## monoclinic Ga3Te2Se in C2/m, 2D slab, 1L
HSE06@PBE results
calculated band gap: 2.08 eV
experimental value: Ga3Te2Se (alloy, C2/m): band gap = 1.78 eV (nanostructure, room-temperature photoluminescence)

## rhombohedral BiPbAg2Li4 in R3m
PBEsol results
calculated band gap: 0.00 eV

## B2 FeCo in Pm-3m, (110)-oriented surface, 10.0 Å thick
WC results
remark: doubtful: it includes the strain energy of another functional's geometry
surface energy: 2.82 J m-2

## rhombohedral GeSb2Se4 in R3m, neutral Se vacancy defect (next to 6 Sb), 28-site supercell, all Δμ = 0 relative to the elemental phases
r2SCAN+rVV10 results
remark: doubtful: it includes the strain energy of another functional's geometry
formation energy E_f: 1.87 eV